crystal & space group & system & functional & remark & result & lab value \\
\hline
ZrS2 & Pca21 & (100) surface, 12.8 Å film & HSE & - & calculated band gap 2.01 eV & ZrS2 (P-3m1): band gap = 1.68 eV (n-type) \\
CsI$_{3}$ & Pnma & (001) slab, 15.7 Å film & SCAN & doubtful: it includes the strain energy of another functional's geometry & surface energy 0.09 J/m2 & - \\
HfTiSi4 & Amm2 & (010) surface, 3.6 Å film & GGA-PBE & - & work function 4.54 eV & - \\
Ga$_{3}$Al$_{2}$As$_{4}$Sb & Cm & P atom occupying an As lattice site (site 2 of 4), 1 in 12 & GGA-PBEsol & - & lattice constant a 7.050 Å; lattice constant b 4.069 Å; lattice constant c 16.82 Å; mean distance from the doped site to its 4 nearest neighbours 2.402 Å; change in volume per atom -0.794 % & - \\
IrCu & P-6m2 & (11-20) slab, 5.3 Å film & GGA-PBEsol & - & mean distance to the nearest neighbour 2.497 Å; distance between the film's outermost nuclei 3.803 Å; shortest distance between two atoms 2.452 Å & - \\
SrTiO$_{3}$ & P4/mmm & vanadium atom occupying a Ti lattice site, under +1.5% of biaxial strain in the (001) plane, 25% V & AM05 & doubtful: the moment doesn't fit the electron count, so bands are partly filled on this k-mesh & net spin moment of the cell 0.788 μB; largest spin moment on one atom 0.550 μB & - \\
RuPt & Pmn2$_{1}$ & - & GGA-PBEsol & - & volume 14.2 Å³/atom & - \\
VO$_{2}$ & - & (100) film, about 9 Å thick & optB86b-vdW & - & net magnetic moment 0.33 μB/atom & - \\
BaTaS$_{3}$ & P6$_{3}$/mmc & (10-10) slab, 17.7 Å film & SevenNet-l3i5 (machine-learned potential) & - & surface energy 0.14 J/m2 & - \\
Sr2PbO4-type Cd$_{2}$SnO$_{4}$ & - & (010) slab, 5.0 Å film & GGA-PBEsol & - & electron affinity 4.80 eV & - \\
GaP & P3m1 & Zn atom occupying a Ga lattice site, 1 in 18 & LDA & - & calculated widest gap near the Fermi level 1.221 eV; calculated gap between filled and empty levels 0.000 eV & undoped GaP (zincblende, F-43m): band gap = 2.25 eV (300 K) \\
HgSbSe2S & - & sheet & PBEsol+D3 & - & ionization energy 5.54 eV & - \\
rhombohedral SbI$_{3}$ & R-3 & - & PBEsol+D3 & doubtful: it includes the strain energy of another functional's geometry & formation energy -0.71 eV/atom & formation enthalpy = -23 kcal/mol, or -0.249 eV/atom (BiI3 type, 298 K) \\
CoPd$_{2}$Ni & Pmmm & (110) slab, 4.3 Å film & r²SCAN & - & work function 4.99 eV & - \\
defect chalcopyrite CdGa2Se4 & I-4 & - & revPBE & - & volume 28.4 Å³/atom & volume = 25.28 Å³/atom (diffraction) \\
ScVSi$_{4}$ & F222 & (110) slab, 8.3 Å film & r²SCAN & - & density of states within about 0.2 eV of the Fermi level 0.566 states/eV per atom & - \\
LuLaTe$_{6}$ & - & sheet, under +2.4% of biaxial strain in its plane & LDA+SOC & doubtful & density of states within about 0.4 eV of the Fermi level 0.340 states/eV per atom & - \\
TiSiO4 & Cmmm & neutral O vacancy (next to 2 Si and 1 Ti), 24-atom cell & LDA & - & mean outward shift of the defect site's first shell of neighbours 0.270 Å; largest shift of a host atom 0.319 Å & - \\
GaSe & - & sheet & GGA-PBEsol & - & lattice constant a 3.765 Å; height between the outermost atoms 4.789 Å & - \\
Mg$_{2}$Sb$_{2}$SeS$_{5}$ & - & sheet & PBE+D3 & doubtful & ionization energy 6.20 eV & - \\
AuI & P4$_{2}$/ncm & sheet, 2 layers & r2SCAN+rVV10 & - & mean electron effective mass 0.73 m_e & - \\
t-HfO$_{2}$ & - & neutral interstitial Hf, 24-atom cell & GGA-PBEsol & - & calculated widest gap near the Fermi level 2.170 eV; calculated gap between filled and empty levels 0.948 eV & undoped HfO2 (phase not stated): band gap = 5.5 eV (approximate) \\
In$_{4}$Al$_{2}$Se$_{3}$S$_{3}$ & Cm & - & PBE+D3(BJ) & - & calculated band gap 1.26 eV & - \\
YScAl2N4 & P2/m & neutral Y vacancy, 32-atom cell, from the pure elements & PET-OMat-S (machine-learned potential) & - & formation energy 7.34 eV & - \\